* RuGa2 in Fddd, +1.5% biaxial strain in the (001) plane: r2SCAN+rVV10 calculated smallest direct gap 1.159 eV
* BaLi<sub>2</sub>Na<sub>2</sub>P<sub>2</sub> in R-3m: PBEsol elastic constant C13 17.32 GPa, elastic constant C33 61.28 GPa, elastic constant C44 24.88 GPa, Poisson's ratio (Hill average) 0.199, longitudinal speed of sound in a polycrystal 5.080 km/s, transverse speed of sound in a polycrystal 3.114 km/s
* AcHgO6I in P312, +1.5% biaxial strain in the (0001) plane: r2SCAN energy relative to the unstrained cell 4.609 meV/atom, mean in-plane stress, positive in tension 3.128 GPa
* MgZnSeTe in R3m, +1.6% biaxial strain in the (0001) plane: DSH calculated band gap 2.85 eV
* PtTe in R3m: RPA@r2SCAN formation energy -0.25 eV/atom
* HfTi3Si2C6 in P3m1: r2SCAN hole mass (harmonic mean over directions) 1.710 m_e
* AcK<sub>2</sub>LaTe<sub>4</sub> in P2/m: HSE06 (remark: doubtful) mean electron effective mass 0.49 m_e
* tetragonal Nd2Ru2GeSi in P4mm, pressurized to 4 GPa: HSEsol net magnetic moment 1.17 μB/atom
* beryllium selenide in P4<sub>2</sub>/mnm, +2% uniaxial strain along [001]: PBEsol (remark: without LO-TO splitting) highest zone-center phonon frequency 557 cm-1; vs lab value: BeSe (F-43m): highest zone-centre phonon = 501 cm⁻¹ (film, Raman scattering)
* HgS<sub>2</sub>Sn in P-3m1: PBEsol lowest optical phonon at the zone centre (negative if imaginary) 14.09 cm⁻¹
* CHf<sub>2</sub>N<sub>5</sub>Ti<sub>4</sub> in P3m1: PBEsol bulk modulus 282 GPa
* TiAlO3 in R-3, on the lattice of TiRuO3: HSE06 (remark: doubtful) calculated band gap 2.14 eV
* Nb<sub>5</sub>Sn<sub>2</sub>V in P-4m2: PET-OMAD-S (machine-learned potential) (remark: doubtful: the cell is unstable against strain in DFT) shear modulus (Hill average) 47.40 GPa, Young's modulus (Hill average) 129.0 GPa, elastic constant C11 236.4 GPa, elastic constant C12 117.7 GPa, elastic constant C13 106.0 GPa, elastic constant C33 253.3 GPa
* MnO in Cmc21: HSEsol (remark: doubtful: it relaxed to a cell whose proportions differ from the given one's by over 8%) largest spin moment on one atom 4.168 μB; vs lab value: MnO (Fm-3m): ordered moment = 4.58 μB (for Mn)
* Hf<sub>3</sub>InZn<sub>2</sub> in P4/mmm, +1% uniaxial strain along [001]: WC calculated band gap 0.00 eV
* CsRb2KS2 in P-4m2, +3.6% uniaxial strain along [100]: rev-vdW-DF2 volume 39.2 Å³/atom